Compound & Space group & System & Theory & Remark & Volume [Å³ per atom] & expt. \\
\hline
MoTaSe2Te2 & P3m1 & - & r2SCAN+D3(BJ) & - & 23.7 & - \\
ZrPd$_{3}$Si$_{2}$Ge$_{2}$ & Pm & - & DFT (r2SCAN) & - & 16.6 & - \\
CsRb & P4/mmm & +2% biaxial strain in the (100) plane & PW91 & - & 105.5 & - \\
TaVO$_{5}$ & P2$_{1}$/m & (010) biaxial strain, ε = -1.5% & DFT-PBEsol & - & 12.6 & unstrained TaVO5 (Pnma): volume 16.19 Å³/atom (diffraction) \\
wurtzite AlAs & P63mc & +3% biaxial strain in the (0001) plane & SCAN & - & 23.9 & unstrained AlAs (F-43m): volume 22.67 Å³/atom (diffraction) \\
B2 ruthenium aluminide & Pm-3m & (111) biaxial strain, ε = +0.5% & DFT-PBEsol & - & 13.3 & unstrained RuAl (Pm-3m): volume 13.39 Å³/atom (diffraction) \\
Sr$_{4}$As$_{2}$O & I4/mmm & [110] axis strained uniaxially by +3% & PET-OMAD-S (machine-learned potential) & - & 27.1 & - \\
BaZrGe$_{2}$ & Pmn2$_{1}$ & [010] axis strained uniaxially by +2% & DFT (LDA) & - & 23.3 & - \\
MgAg$_{5}$Cd$_{4}$ & P4/mmm & (110) biaxial strain, ε = -1% & DFT (r2SCAN) & - & 18.4 & - \\
Zr$_{3}$Si$_{3}$N$_{8}$ & R-3m & [11-20] axis strained uniaxially by +1% & DFT-PBEsol & - & 10.9 & - \\
body-centered cubic tungsten & - & - & SevenNet-0 (machine-learned potential) & - & 16.2 & volume 15.85 Å³/atom (298 K, diffraction) \\
Zn$_{3}$S$_{4}$ & Fd-3m & - & PET-OMat-S (machine-learned potential) & - & 19.0 & - \\
WMoO$_{6}$ & P4mm & (001) biaxial strain, ε = -1.5% & DFT-PBE & - & 14.4 & - \\
Hf2CrN3 & P-3m1 & +4.5% biaxial strain in the (0001) plane & DFT-PBE & - & 11.2 & - \\
Sr$_{2}$HfSnO$_{6}$ & P4/mcc & - & DFT-PBE & - & 13.8 & - \\
GaTaCGe & R3m & - & DFT-PBEsol & - & 16.1 & - \\
SnGeSb$_{4}$Te$_{8}$ & Cm & (100) biaxial strain, ε = -1% & PBE+D3(BJ) & - & 30.7 & - \\
Mg$_{2}$Ti$_{3}$O$_{8}$ & P6$_{3}$mc & - & DFT-PBEsol & - & 10.9 & - \\
HfZrN$_{2}$ & Amm2 & - & DFT-PBE & - & 12.0 & - \\
LaSc2S4I & P4/mmm & -2% uniaxial strain along [100] & DFT (LDA) & - & 28.9 & - \\
CdHgSe2 & P-4m2 & at 4 GPa & DFT-PBEsol & - & 27.2 & - \\
TiTaSi2 & Pmm2 & - & PET-OMAD-S (machine-learned potential) & doubtful: it relaxed to a cell whose proportions differ from the given one's by over 8% & 15.1 & - \\
CaCu5-type GdCu$_{5}$ & - & [11-20] axis strained uniaxially by -1% & DFT-PBEsol & - & 14.4 & unstrained GdCu5 (P6/mmm): volume 15.02 Å³/atom (diffraction) \\
Ba$_{2}$ZnAsBi & Ima2 & [100] axis strained uniaxially by +1.6% & DFT-PBE & - & 35.2 & - \\
Ti$_{2}$SeS & Pmm2 & (010) biaxial strain, ε = +2.4% & SevenNet-l3i5 (machine-learned potential) & - & 16.9 & - \\
FeCo$_{6}$Pt$_{7}$ & P4/mmm & - & EAM (force field) & - & 12.9 & - \\
AlB3N4 & Imm2 & at 8 GPa & PBE+D3(BJ) & - & 8.9 & - \\
C15 CaAl$_{2}$ & - & (001) biaxial strain, ε = +3% & DFT (LDA) & - & 21.0 & unstrained CaAl2 (Fd-3m): volume 21.49 Å³/atom (diffraction) \\
Ga$_{2}$AlP$_{3}$ & I-4m2 & (001) biaxial strain, ε = -1.5% & DFT-PBEsol & - & 19.9 & - \\
Hf3MoN2 & Amm2 & +3.6% uniaxial strain along [001] & DFT-PBEsol & - & 14.5 & - \\
MgSeO & R3 & - & MACE-MPA-0 (machine-learned potential) & - & 15.3 & - \\
Pb$_{2}$SeTe & P4mm & [001] axis strained uniaxially by +0.5% & DFT (LDA) & - & 30.1 & - \\